DFT results

| formula | symmetry | case | method | remark | computed minimum direct band gap [eV] | expt. |
|---|---|---|---|---|---|---|
| HfSe4Ti | Pc | in the unit cell of HfTiS4 | HSE06 hybrid DFT | doubtful: the step to a band edge, which was taken from another method's bands, may not hold here | 0.801 | - |
| BiGaO3 | P6_3/mmc | - | WC | - | 1.685 | - |
| HfLi8O6 | R-3 | under biaxial strain of +2.4% in the (11-20) plane | PBE0@PBE | - | 7.832 | - |
| WMo3Te8 | Pmm2 | -2% biaxial strain in the (010) plane | r2SCAN+rVV10 | - | 0.901 | - |
| byströmite (MgO6Sb2) | - | under biaxial strain of -1.5% in the (001) plane | PW91 | - | 1.200 | unstrained MgO6Sb2 (P42/mnm): band gap = 4.05 eV (powder, UV-vis diffuse reflectance) |
| CaO2Zn | P-4m2 | under biaxial strain of +1.5% in the (001) plane | PBE0@PBE | - | 4.072 | - |
| Ge2Si3 | C2/m | - | r2SCAN meta-GGA | - | 1.013 | - |
| hexagonal La2O3 | P-3m1 | - | GW (G0W0 from PBE) | - | 5.317 | La2O3 (C-form, Ia-3): optical gap = 5.6 eV (film, onset of strong absorption, UV absorption edge) |
| HgSe2Te2Zn3 | Pmm2 | under biaxial strain of +0.5% in the (001) plane | HSE06@PBE | - | 1.100 | - |
| C | Ia-3 | +2.4% biaxial strain in the (110) plane | PBE0@PBE | - | 4.358 | unstrained C (Fd-3m): smallest direct gap = 7.3 eV (ultraviolet reflectance with Kramers-Kronig analysis) |
| AlBiO6Pb2 | Fm-3m | - | HSEsol | - | 1.070 | - |
| Al2AsO8Sb | P222 | in the unit cell of Al2AsPO8 | r2SCAN meta-GGA | - | 3.603 | - |